Simulation summary

GaS in R$\bar{3}$m, +0.75% shear strain between [11-20] and [0001]
functional: HSE06+D3
theoretical smallest valence-to-conduction band gap at the same k-point: 2.685 eV
energy difference ΔE with respect to the unstrained lattice: 0.033 meV per atom
τ$_{shear}$: 0.041 GPa
experiment: GaS (3-layer polytype, R-3m): band gap 2.55 eV (film, room-temperature photoluminescence)

m-LaNbO$_{4}$, +1.6% uniaxial strain along [001], other dimensions held
functional: HSE06
theoretical smallest valence-to-conduction band gap at the same k-point: 5.408 eV
experiment: LaNbO4 (C2/c): optical gap 4.35 eV (from a fit that allows for excitons, at an unstated temperature, by diffuse reflectance, on a powder)

CsIn4Cl5 in I4/m
functional: r2SCAN
theoretical smallest valence-to-conduction band gap at the same k-point: 2.503 eV

B$_{6}$P$_{2}$AsSb$_{3}$ in P3m1, -0.8% biaxial strain in the (10-10) plane
functional: LDA
remark: doubtful: the gap is so narrow that the bands may be crossed or inverted
theoretical smallest valence-to-conduction band gap at the same k-point: 0.510 eV

Mg$_{3}$Cd$_{2}$ZnS$_{6}$ in P3m1
functional: HSE06
theoretical smallest valence-to-conduction band gap at the same k-point: 2.817 eV

Ge$_{2}$N$_{2}$O in Imm2, +1.6% biaxial strain in the (001) plane, other dimensions held
functional: HLE17
theoretical smallest valence-to-conduction band gap at the same k-point: 3.014 eV

AgCuTl$_{2}$S$_{4}$ in I$\bar{4}$2m
functional: HSE06
theoretical smallest valence-to-conduction band gap at the same k-point: 0.198 eV

MgZn$_{3}$S$_{4}$ in Amm2
functional: PBEsol
theoretical smallest valence-to-conduction band gap at the same k-point: 2.212 eV
experiment: Zn0.75Mg0.25S (alloy, P63mc): band gap 3.95 eV (film, 300 K, optical transmission)

SnBr$_{2}$ in C2/m
functional: r2SCAN+rVV10
theoretical smallest valence-to-conduction band gap at the same k-point: 2.291 eV
experiment: SnBr2 (Pnma): band gap 3.4 eV

Na2Ga2O2SSe in Pm
functional: evGW0@r2SCAN
theoretical smallest valence-to-conduction band gap at the same k-point: 4.595 eV

HgMg$_{5}$S$_{3}$Se$_{3}$ in P3m1
functional: SCAN+rVV10
theoretical smallest valence-to-conduction band gap at the same k-point: 1.573 eV

Be$_{3}$CdZn$_{2}$Se$_{6}$ in P3m1
functional: evGW0@PBEsol
theoretical smallest valence-to-conduction band gap at the same k-point: 2.491 eV

Ga$_{4}$Se$_{3}$S in P6$_{3}$mc, +2.4% biaxial strain in the (0001) plane, other dimensions held
functional: HSE06+D3(BJ)
theoretical smallest valence-to-conduction band gap at the same k-point: 1.470 eV
energy difference ΔE with respect to the unstrained lattice: 11.01 meV per atom
direction-averaged in-plane stress σ$_{ip}$ (positive for tension): 3.046 GPa

AgPCO in P2$_{1}$/m
functional: HSEsol
theoretical smallest valence-to-conduction band gap at the same k-point: 2.508 eV

Ba2ZnF6 in P-3m1
functional: WC
theoretical smallest valence-to-conduction band gap at the same k-point: 5.772 eV

K$_{4}$CdBi$_{2}$ in R$\bar{3}$m
functional: HSE06
theoretical smallest valence-to-conduction band gap at the same k-point: 0.920 eV